Computed values

Within HSE06, KCN (R3m) is found to have a formation energy of -0.2 eV per atom. Experiment gives KCN (Fm-3m) a formation enthalpy of -113 kJ/mol (298 K).
Within HSE06, SrGe2Se3 (P-3m1) is found to have a calculated least direct gap of 1.28 eV.
La2MgTiO6 (Pmma) was studied in r²SCAN, where its electronic permittivity equals 4.93, its lowest optical vibration equals -80 cm⁻¹ and its highest vibration at Γ, with the longitudinal shift equals 738 cm⁻¹.
Within r²SCAN, orthorhombic LaLuAl2O6 (Pmc2_1) is found to have a formation energy of -3.6 eV per atom.
orthorhombic VCoB3 (Cmcm) was studied in r²SCAN (remark: the magnetic order is undecided), where its largest atomic moment equals 0.24 μB, its magnetisation equals 0.07 T, its size of the spin polarisation at Fermi level equals 33 % and its lead of parallel spins over the best other order equals 0.0 meV per magnetic atom.
Within r²SCAN, triclinic KP8 (P1) is found to have a formation energy of -0.2 eV per atom.
monoclinic Li2NiO3 (C2/m) was studied in r²SCAN, where its formation energy equals -1.7 eV per atom.
Within r²SCAN, hexagonal PbNbS2 (P6_3/mmc) is found to have a width of the hyperbolic range of photon energy of 0.37 eV, a chroma C* of 4, a lightness L* of 69, a redness a* of -2, a yellowness b* of -3 and a least plasma energy over polarisations of 2.61 eV.
PtGeTe (P213) was studied in HSE06, where its calculated least direct gap equals 0.90 eV.
Within PBEsol, CsRh3PbS2 (R-3m) is found to have a calculated band gap of 0.0 eV.
monoclinic Ca3Si2O7 (P2_1/c) was studied in r²SCAN, where its volume equals 13 Å³ per atom. Measurements on it find a volume of 13.51 Å³/atom (diffraction).
Within r²SCAN, tetragonal Ca5InGe2 (I4/mcm) is found to have a volume of 29 Å³ per atom.
MgPd (P4/mmm) was studied in r²SCAN, where its resistivity at 300 K of a square wire 8 nm wide in r2SCAN equals 12.2 μΩ cm.
Within r²SCAN, orthorhombic ZnICl (I2_12_12_1) is found to have a formation energy of -1.0 eV per atom.
Within r²SCAN, trigonal In(SH)S (P3m1) is found to have a net magnetic moment of 0.0 μB per atom.
Within r²SCAN, ilmenite NaNbO3 is found to have a density of 4.25 g/cm³, an energy above competing phases of -49 meV/atom and a cohesive energy of 5.95 eV/atom. In experiments on NaNbO3 (lueshite, Pbcm), the density is 4.44 g/cm³.
Within r²SCAN, cubic Li2RhAl (F-43m) is found to have a resistivity at 300 K of a square wire 8 nm wide in r2SCAN of 21.1 μΩ cm.
Within r²SCAN+U fit to orders, double perovskite NiMnIn2O6 (transition: Curie) is found to have a mean-field Curie temperature by the fit to orders of 128 K, a Curie-Weiss temperature by the fit to orders of 119 K, a magnon bandwidth by the fit to orders of 60 meV and a spin-wave stiffness by the fit to orders of 51 meV Å².
hexagonal RhSn (P6/mmm) was studied in r²SCAN, where its calculated band gap equals 0.0 eV.
Within PBEsol, orthorhombic NiPtZn2 (Pmmm) is found to have a resistivity at 300 K of a square wire 8 nm wide of 11.7 μΩ cm.
rhombohedral LiMnP (R-3m) was studied in r²SCAN, where its largest atomic moment equals 3.91 μB, its magnetisation equals 0.00 T and its lead of parallel spins over the best other order equals -387 meV per magnetic atom.
Within r²SCAN+rVV10, orthorhombic CsAgZnTe2 (Cmme) is found to have an energy above competing phases of -5 meV/atom.
monoclinic TmAg2SbS4 (C2) was studied in r²SCAN+rVV10, where its volume equals 22 Å³ per atom.
Within r²SCAN+rVV10, rhombohedral NbTe2 (R-3m) is found to have a density of 6.97 g/cm³, an energy above competing phases of 38 meV/atom, a cohesive energy of 4.44 eV/atom and a states at Fermi level of 0.58 per eV per atom. In the lab, NbTe2 (C2/m) shows a density of 7.62 g/cm³.
Within a learned potential, harmonic, on a structure that the potential relaxed and DFT didn't, orthorhombic RuRhSn (Pnma) (element: Sn) is found to have a lowest optical phonon at Γ (negative if imaginary) by a learned potential of 76 cm⁻¹, a highest phonon at Γ without the LO shift by a learned potential of 244 cm⁻¹, a lowest phonon among the waves that double the cell (negative if imaginary) by a learned potential of 43 cm⁻¹, a most imaginary phonon (negative, or 0 if there is none) by a learned potential of 0 cm⁻¹, a top of the phonon spectrum by a learned potential of 249 cm⁻¹ and a mean phonon frequency by a learned potential of 156 cm⁻¹.
Within HSE06, orthorhombic K6HfTi2O9 (Amm2) is found to have a calculated band gap with spin-orbit coupling of 5.31 eV.
Within HSE06, orthorhombic MgSnP2 (Pmc2_1) is found to have a calculated least direct gap of 1.48 eV.
trigonal ScNbTe4 (P-3m1) was studied in r²SCAN+rVV10, where its density equals 6.38 g/cm³, its energy above competing phases equals 106 meV/atom, its cohesive energy equals 4.28 eV/atom and its states at Fermi level equals 0.55 per eV per atom.
Within r²SCAN, of the electrons alone, at long wavelengths, corundum-type In2S3 is found to have a birefringence of 0.020 and a refractive index of 2.798. In experiments on In2S3 (γ, P-3m1), the refractive index is 3.06 (300 K, As-doped).
tetragonal YAsTe (I4/mmm) was studied in r²SCAN+rVV10, where its volume equals 25 Å³ per atom.
Within strained cells' stresses (r²SCAN+rVV10), CuAlI4 (I-4) (temperature: 300, bands: hse06, carriers: holes, doping: 19) is found to have a longitudinal modulus, as AMSET was given it of 27 GPa.
orthorhombic W2SBr2 (Cmcm) was studied in r²SCAN+rVV10, where its density equals 8.02 g/cm³, its energy above competing phases equals 57 meV/atom and its cohesive energy equals 5.11 eV/atom.